Calculated properties

At the HISS+SOC level, AgPdTi4 (Cmmm) shows a volume per atom of 16.4 Å³ per atom.

According to r2SCAN+rVV10, CdSn4SeTe4 (I4mm) has a volume per atom of 29.9 Å³ per atom.

According to HSEsol, Cu2Nb (I4/mmm) has a volume per atom of 13.5 Å³ per atom.

At the GGA-PBEsol level, WHfSi2C4 (P3m1) shows a volume per atom of 12.1 Å³ per atom.

At the r²SCAN level, α-stannous sulfide (Pnma) (+2% biaxial strain parallel to (100)) shows a volume per atom of 26.1 Å³ per atom. As measured, unstrained SnS (Pnma) has a volume of 24.54 Å³/atom (diffraction).

At the r²SCAN level, Cs2CuAgPo2 (P-4m2) shows a volume per atom of 36.8 Å³ per atom.

At the SOGGA level, trigonal BaSi2 (P-3m1) (+1.5% biaxial strain in the (10-10) plane) shows a volume per atom of 24.5 Å³ per atom. When unstrained BaSi2 (P-3m1) is measured, the volume is 25.20 Å³/atom (diffraction).

According to r²SCAN, AlCuRu2 (Fm-3m) has a volume per atom of 13.0 Å³ per atom.

According to GGA-PBEsol, Au3AsTe4 (I-42m) has a volume per atom of 30.0 Å³ per atom.

According to GGA-PBEsol, HfSc2N3 (Immm) has a volume per atom of 11.2 Å³ per atom.

At the PBEsol+SOC level, B1 indium(II) selenide (+2.25% biaxial strain parallel to (001)) (remark: doubtful: the k-mesh, or the interpolation on it, may be too coarse) shows a volume per atom of 25.1 Å³ per atom.

At the r²SCAN level, Si2ZrTiO8 (Cmm2) shows a volume per atom of 9.6 Å³ per atom.

According to MS0, InNi2Pt3 (P4/mmm) (remark: doubtful) has a volume per atom of 14.2 Å³ per atom.

At the LDA level, ordered KSe0.5S0.5 (P63mc) (+4.5% biaxial strain parallel to (0001)) shows a volume per atom of 30.1 Å³ per atom.

According to GGA-PBEsol, Hg3Se2Te (P3m1) has a volume per atom of 30.8 Å³ per atom.

At the LDA level, CuMgP (P63mc) shows a volume per atom of 14.2 Å³ per atom.